Computed values

## HfZr3N2 (space group Amm2)
WC results
calculated band gap: 0.00 eV

## CaCd3Ru2Zn6 (space group R3m)
PET-OMAD-S (machine-learned potential) results
volume: 16.2 Å³/atom

## B11 AuTi
sX-LDA results
calculated band gap: 0.00 eV

## La2Ir2Ni (space group Immm), +4.5% biaxial strain in the (001) plane
r²SCAN results
remark: without LO-TO splitting
highest zone-center phonon frequency: 175 cm-1

## CuRuO3 (space group Pmmm)
MACE-MPA-0 (machine-learned potential) results
remark: without LO-TO splitting
highest zone-center phonon frequency: 885 cm-1

## IrGe2 (space group Pnnm)
r2SCAN+rVV10 results
density of states within about 0.2 eV of the Fermi level: 0.385 states/eV per atom

## Al2YScN4 (space group P2/m)
TM results
hole mass (harmonic mean over directions): 0.449 m_e

## CsFeF6 (space group R-3m)
DFT-LDA results
formation energy: -2.34 eV/atom

## AlAu2 (space group C2/m)
r²SCAN results
lattice constant a: 10.14 Å
lattice constant b: 3.422 Å
lattice constant c: 6.313 Å
density: 13.62 g/cm³
mean distance to the nearest neighbour: 2.563 Å
β of the conventional cell: 110.4 °

## YLa2Al (space group P4/mmm)
PET-OMAD-S (machine-learned potential) results
remark: doubtful: it relaxed to a cell whose proportions differ from the given one's by over 8%
volume: 28.8 Å³/atom

## Cd2SeTe (space group I-42d)
HSE results
remark: without LO-TO splitting
highest zone-center phonon frequency: 176 cm-1

## SnSi3 (space group P-4m2)
r²SCAN results
remark: without LO-TO splitting
highest zone-center phonon frequency: 458 cm-1

## Ga2La4Si3Ge3 (space group C2)
DFT-LDA results
density of states within about 0.4 eV of the Fermi level: 0.432 states/eV per atom

## MgB2C2 (space group Pnnm), 10 GPa
WC results
volume: 8.5 Å³/atom

## Al2MgO4 spinel (space group Fd-3m)
r²SCAN results
remark: without LO-TO splitting
highest zone-center phonon frequency: 776 cm-1
measured: highest zone-centre phonon = 768 cm⁻¹ (cubic spinel, single crystal, confocal Raman)

## WBaN3 (space group C2/m)
HSE results
calculated smallest direct gap: 2.094 eV

## AlGaN2 (space group R-3m), 3 GPa
PET-OMAD-S (machine-learned potential) results
volume: 8.7 Å³/atom

## ZrHfSe3Te (space group P3m1)
HSE06+D3(BJ) results
calculated band gap: 0.00 eV

## Al2Rh3PdTa2 (space group I4mm)
SCAN+rVV10 results
volume: 14.2 Å³/atom

## 2H delafossite AlCuO2
DFT-LDA results
calculated smallest direct gap: 2.494 eV

## Sr2Rh (space group Fm-3m)
HSE results
calculated band gap: 0.00 eV

## ZrMgSb (space group P4/nmm)
r²SCAN results
phonon-limited resistivity at 300 K: 14.9 μΩ cm

## VCa2O4 (space group Fd-3m)
r2SCAN+D3(BJ)-ATM results
remark: doubtful: the run may have ended in a false, metastable or unconverged electronic or spin state
density of states within about 0.4 eV of the Fermi level: 0.391 states/eV per atom
spin polarisation near the Fermi level: 100 %

## Al2LiAgSe4 (space group I-4)
MACE-MPA-0 (machine-learned potential) results
volume: 24.6 Å³/atom

## PbInScCl6 (space group P312)
HSE results
density: 3.220 g/cm³
mean distance to the nearest neighbour: 2.631 Å
lattice constant a: 7.127 Å
lattice constant c: 6.795 Å
mean distance from the Cl site to its first shell of neighbours: 2.503 Å

## TlPt5 (space group Cmmm)
GGA-PBEsol results
formation energy: 0.00 eV/atom

## PdPtRuW (space group Pmmm)
PET-MAD-S 1.6 (machine-learned potential) results
lowest optical phonon at the zone centre (negative if imaginary): 86.10 cm⁻¹

## γ-FeSi2, (111) biaxial strain, ε = -0.5%
r²SCAN results
density of states within about 0.2 eV of the Fermi level: 0.837 states/eV per atom
mean Fermi velocity: 4.278 10⁵ m/s
energy relative to the unstrained cell: 0.417 meV/atom
mean in-plane stress, positive in tension: -1.034 GPa

## CsPN2 (space group Fd-3m)
PET-MAD-S 1.6 (machine-learned potential) results
formation energy: -0.56 eV/atom

## Ti2HfN2 (space group Immm)
vdW-DF3-opt2 results
density of states within about 0.2 eV of the Fermi level: 0.402 states/eV per atom

## YMgNO (space group P4/mmm)
MACE-MPA-0 (machine-learned potential) results
shear modulus (Hill average): 114.3 GPa
Young's modulus (Hill average): 275.4 GPa
elastic constant C11: 284.5 GPa
elastic constant C12: 49.75 GPa
elastic constant C13: 91.68 GPa
elastic constant C33: 394.2 GPa

## BiInNi (space group P6_3mc)
PBEsol+DMFT results
calculated band gap: 0.00 eV